Calculations on triclinic Al₄Te₄BrClI₂ [P1, no. 1] with PBEsol+D3 yield a calculated energy band gap of 1.66 eV. Calculations on HfVSi2O7 [C2] with HISS (remark: without LO-TO splitting) yield a top zone-centre optical mode of 1210 1/cm. With PBEsol, we obtain for rhombohedral Li₄NF [R3̄m, no. 166] a ΔEf of -1.18 eV atom⁻¹. Calculations on powellite (calcium molybdenum oxide) with PBEsol yield a lowest zone-centre optic mode frequency (negative when imaginary) of 104.8 1/cm, a direction-averaged lattice contribution to the thermal conductivity at room temperature of 2.750 W/m·K, a lattice thermal conductivity perpendicular to the c axis at room temperature of 2.815 W/m·K, a κph ∥ c at room temperature of 2.619 W/m·K and an average κL at room temperature (isotopically pure) of 2.774 W/m·K. Experiment gives it a thermal conductivity of 3.97 W/(m K) (298 K), a thermal conductivity of 3.95 W/(m K) (in the basal plane, 295 K, quoted from Flournoy and Brixner 1965) and a thermal conductivity of 3.8 W/(m K) (tetragonal, along c, 300 K). Calculations on tetragonal RuAl₂ [I4/mmm, no. 139] (+2.25% uniaxial strain along [001], other dimensions held) with PBEsol yield an energy difference ΔE with respect to the unstrained lattice of 5.731 meV per atom and a uniaxial tensile stress (negative in compression) of 5.736 GPa. With r2SCAN, we obtain for trigonal CdMg₅S₄Te₂ [P3m1, no. 156] a lowest zone-centre optic mode frequency (negative when imaginary) of 27.37 1/cm. With r2SCAN, we obtain for monoclinic Ba₄SiGeS₄Se₄ [Pm, no. 6] a static dielectric constant ε0 of 11.6. Calculations on hexagonal ZrCuGa [P6̄m2, no. 187] with SCAN yield a volume of 16.4 Å³/atom. Calculations on tetragonal MnIn₂ [P4/mmm, no. 123] with PBEsol yield a longitudinal sound velocity vl (polycrystalline) of 4.285 km/s, a vt (polycrystal) of 2.481 km/s and a Debye temperature derived from elastic moduli of 300.1 K. Calculations on rhombohedral K₃RbBeAs₂ [R3m, no. 160] with PBEsol (remark: without LO-TO splitting) yield a top zone-centre optical mode of 772 1/cm. Calculations on tetragonal TiVPd₂Si₄ [P4/mmm, no. 123] with PET-OMat-S (machine-learned potential) yield a lowest zone-centre optic mode frequency (negative when imaginary) of 46.24 1/cm. With PBEsol, we obtain for tetragonal TiRhPtAl [I4̄m2, no. 119] (on the lattice of TiCoPtAl) (remark: doubtful: the average over energy may be far from the value at the Fermi level itself, and can even change the other way) a near-Fermi-level density of states (DOS, window half-width ≈ 0.2 eV) of 0.453 states/eV per atom.